DFT results

* rhombohedral Na₂TaNbO₆ in R3, +2% (0001) biaxial strain: GLLB-SC (remark: doubtful) CBM effective mass 3.47 m_e
* rhombohedral In₂GaAl₂P₅ in R3m, +3.6% [1-100] uniaxial strain, lateral dimensions fixed: PBEsol calculated smallest direct gap 0.819 eV
* cristobalite-type BPO₄: PBE K_0 58 GPa; vs observed: bulk modulus = 56 GPa (powder, high-pressure X-ray diffraction)
* ε-FeSi in P2₁3: GW (G₀W₀@PBEsol) (remark: doubtful: the step to a band edge, which was taken from another method's bands, may not hold here) calculated energy band gap 0.18 eV; vs observed: band gap = 0.04 eV (approximate, correlated semiconductor, low-temperature gap)
* tetragonal LaRhGe₃ in I4mm, -1.2% (110) biaxial strain: r2SCAN density of states within about 0.2 eV of the Fermi energy 0.321 states/eV per atom, strain energy 3.352 meV per atom, mean in-plane stress (negative in compression) -2.260 GPa
* Mo6Cr6Fe in R-3m: PBE unit cell dimension a 4.783 Å, lattice parameter c 26.58 Å
* rhombohedral Al₂SeS in R3m: HSE06@PBE calculated energy band gap 1.98 eV
* auricupride (Cu₃Au): PET-OMat-S (machine-learned potential) K_0 141 GPa; vs observed: bulk modulus = 152 GPa